According to PBEsol, Nb4Mo2SiGe3 (Amm2) has an enthalpy of formation of -0.4 eV atom⁻¹.
According to PBEsol, half-Heusler RhTiSb (F-43m) has a theoretical band-gap energy of 0.8 eV.
At the LDA level, the (100) surface of PdIr2Si2 (P4/mbm) (17.5 Å film) shows a workfunction of 5.3 eV.
According to SOGGA, the (001) surface of AlSiP3 (Pnma) (12.1 Å film) has an E_vac − E_VBM of 5.0 eV.
According to evGW@r²SCAN, Al2LiNaSe4 (I-4) has a theoretical band-gap energy of 5.0 eV.
According to mBEEF, dicobalt germanide (Co2Ge) (P4/nmm) has a D(E) averaged from about 0.4 eV below to about 0.4 eV above E_F of 0.684 states/eV per atom, a spin polarization around the Fermi energy of -48.58 % and a highest spin magnetic moment among all atomic sites of 1.336 Bohr magnetons.
According to PBEsol, the (001) surface of ytterbium dodecaboride (YbB12) (Fm-3m) (7.5 Å film) has a theoretical band-gap energy of 0.0 eV. As measured, bulk YbB12 (cubic UB12-type, Fm-3m) has a band gap of 0.01 eV (high-resolution photoemission spectroscopy).
According to HSE06, the (001) surface of LaPt2Ge (Pnma) (8.8 Å film) (remark: doubtful: it includes the strain energy of another functional's geometry) has a surface formation energy of 1.2 J m⁻².
According to GAM, neutral interstitial H in MoZr2Mg (P4/mmm) (32-atom cell) has a D(E) averaged from about 0.4 eV below to about 0.4 eV above E_F of 0.910 states/eV per atom.
At the r2SCAN level, Cd6YLa (P4/mmm) shows a mean atomic volume of 24 Å3/atom.
According to SevenNet-0 (machine-learned potential), Ca incorporated on the Y sublattice (site 1 of 2) in Y3C (Immm) (1 in 27) has a substitution energy E_sub of 0.6 eV.
At the rVV10 level, a sheet of WSSe (Pmma) (4 layers) shows a cleavage energy of 0.5 J m⁻².
At the r2SCAN level, Pt incorporated on the Rh sublattice in RhBiF6 (R-3) (1 in 4) shows a substitution energy E_sub of 2.2 eV.
At the PBEsol level, the (11-20) surface of CrMoWC3 (P3m1) (8.5 Å film) shows a workfunction of 4.5 eV.
At the HSE06 level, Sn incorporated on the Si sublattice in CrB-type yttrium monosilicide (1 in 16) shows a D(E) averaged from about 0.4 eV below to about 0.4 eV above E_F of 0.415 states/eV per atom.
At the PBEsol level, Bi2Sn3In3Cu4 (Cm) shows a mean atomic volume of 22 Å3/atom.